Within PBEsol, BeTiNi2 (P4/mmm) is found to have a heat of formation of -0.42 eV per atom. Within PBE+D3, a (010)-oriented LaBO3 surface (Pnma) (7.6 Å film) is found to have a calculated energy gap of 3.65 eV. Experiment gives bulk Mg2Si (Fm-3m) a band gap of 0.77 eV (extrapolated to 0 K). Within PBEsol, a (110)-oriented β-Mg2Si surface (4.5 Å film) is found to have a calculated energy gap of 0.61 eV. Within PBEsol, a (11-20)-oriented HfSiC2 surface (R3m) (9.9 Å film) is found to have an electron affinity of 3.01 eV. Within optB88-vdW, a (100)-oriented ordered Hf0.5Ti0.5O2 surface (I-4m2) (5.8 Å film) is found to have an ionization potential (IP) of 6.89 eV. Within PBE+D3, neutral Pb on the Se site (PbSe) in Li4PbSe2I2 (P4/mmm) (36-atom cell) is found to have a total magnetic moment per cell of 2 Bohr magnetons and a largest atomic spin magnetic moment of 1.107 Bohr magnetons. An As-for-S substitution (AsS) (site 1 of 5) in a sheet of ordered Hf0.4Zr0.6S2 (5% As) was studied in r2SCAN (remark: doubtful), where its total magnetic moment per cell equals 0.333 Bohr magnetons and its largest atomic spin magnetic moment equals 0.090 Bohr magnetons. Within rev-vdW-DF2, GeSb2Se2Te2 (R3m) is found to have a calculated lowest direct bandgap of 0.536 eV. Experimentally, the (110) surface of GaAs (F-43m) has an ionisation energy of 5.47 eV ((110) face, 300 K, photoelectric threshold). a (110)-oriented ZB GaAs surface (4.0 Å film) was studied in rev-vdW-DF2, where its ionization potential (IP) equals 5.33 eV. A Sb-for-Se substitution (SbSe) (site 2 of 3) in TiSSe (P3m1) (8.33% Sb) was studied in GFN1-xTB (tight binding) (remark: doubtful: it relaxed to a cell whose proportions differ from the given one's by over 8%), where its N(E) within ~0.4 eV of EF equals 0.847 states/eV per atom. Neutral C on the Sn site (CSn) in Nb2CSn MAX phase (P63/mmc) (32-atom cell, from the pure elements) was studied in PET-OMat-S (machine-learned potential), where its defect formation enthalpy ΔHf equals 3.07 eV. An isolated sheet of ordered SnS1.5Se0.5 (Pm) (3 layers) was studied in HSEsol (remark: doubtful), where its ionization potential (IP) equals 6.59 eV. A neutral missing Zn atom (VZn) in ZnSiN2 (R3m) (28-atom cell) was studied in PBE0 (remark: doubtful), where its calculated largest Eg near the Fermi energy equals 1.859 eV and its total magnetic moment per cell equals 1.999 Bohr magnetons. A Sn-for-Bi substitution (SnBi) in CuBiSCl2 (Cmcm) (16.7% Sn) was studied in optB88-vdW (remark: doubtful: the run may have ended in a false, metastable or unconverged electronic or spin state), where its total magnetic moment per cell equals 0.002 Bohr magnetons and its largest atomic spin magnetic moment equals 0.000 Bohr magnetons. CrSiTe3 (R-3) was studied in PET-OMat-S+D3(BJ) (machine-learned potential), where its heat of formation equals -0.20 eV per atom. ordered PdGe0.5Si0.5 (Cm) was studied in MACE-MPA-0 (machine-learned potential), where its heat of formation equals -0.50 eV per atom. As measured, the (001) surface of Al (Fm-3m) has a work function of 4.41 eV (fcc, (001) face). a (001)-oriented Al surface (Fm-3m) (10.1 Å film) was studied in RPBE, where its work function Φ equals 4.26 eV. Within r2SCAN, a (001)-oriented layered perovskite Sr2VO4 surface (12.6 Å film) is found to have a nearest-neighbor distance averaged over all atoms of 2.112 Å, a film thickness measured between the outermost atomic centers of 10.31 Å and a smallest interatomic separation of 1.897 Å. Within PET-OMAD-S (machine-learned potential), BiSbSTe2 (Cm) is found to have a GH of 16.56 GPa, a modulus of elasticity (Hill average) of 42.23 GPa, a νH of 0.275, a longitudinal sound speed in the polycrystalline material of 2.777 km s⁻¹, a transverse wave speed cT in a polycrystalline solid of 1.548 km s⁻¹ and a ΘD (elastic) of 165.7 K. Within r2SCAN, a neutral missing As atom (VAs) in NiAs-type AlAs (P63/mmc) (72-atom cell) is found to have an average outward displacement of the defect's nearest neighbors of 0.242 Å and a largest atomic shift in the host crystal of 0.243 Å. Within PW91, a (0001)-oriented rhombohedral LaOF surface (6.7 Å film) is found to have an electron affinity of 1.53 eV. A P-for-C substitution (PC) (next to 4 Ta) in TaSiC2 (P63mc) (1 in 24) was studied in PBEsol (remark: doubtful: it includes the strain energy of another functional's geometry), where its substitution energy E_sub equals 0.32 eV. Within PBEsol, a (10-10)-oriented Hf2TiC3 surface (P-3m1) (11.1 Å film) is found to have a work function Φ of 3.64 eV. Within PET-OMat-S (machine-learned potential), MgTiCu2 (P4/mmm) is found to have a stiffness matrix element C44 of 53.91 GPa. In the lab, ThOS (P4/nmm) shows a band gap of 2.22 eV (single crystal, single-crystal optical absorption). ThOS (P4/nmm) was studied in r2SCAN, where its calculated energy gap equals 1.53 eV. The (111) surface of Mn (Fm-3m) (18.2 Å film) was studied in revPBE (remark: doubtful), where its N(E) within ~0.2 eV of EF equals 1.357 states/eV per atom. Within r2SCAN, neutral Ge on the Si site (GeSi) (site 1 of 2) in ordered Si0.75Ge0.25O2 (C2) (24-atom cell) is found to have an average outward displacement of the defect's nearest neighbors of 0.119 Å and a largest atomic shift in the host crystal of 0.156 Å. a (010)-oriented MoPt2-type VNi2 surface (7.0 Å film) was studied in PW91, where its work function Φ equals 4.20 eV. Within PBE, a (10-10)-oriented Li3YBi2 surface (P-3m1) (12.1 Å film) is found to have a nearest-neighbor distance averaged over all atoms of 2.859 Å, a film thickness measured between the outermost atomic centers of 11.11 Å and a smallest interatomic separation of 2.779 Å. A neutral missing Si atom (VSi) (site 1 of 11) in ordered Ge0.3125Si0.6875 (Pm) (32-atom cell, Si-rich) was studied in PBE (remark: doubtful: it includes the strain energy of another functional's geometry), where its defect formation enthalpy ΔHf equals 2.06 eV. Experiment gives SrSnO3 (Pnma) a band gap of 4.0 eV (approximate value). tetragonal SrSnO3 (I4/mcm) was studied in PBE, where its calculated energy gap equals 1.58 eV. Within MACE-MPA-0 (machine-learned potential), a (010)-oriented ordered Ta0.5Nb0.5As0.5P0.5 surface (Pc) (9.6 Å film) is found to have a surface energy σ of 1.65 J/m2.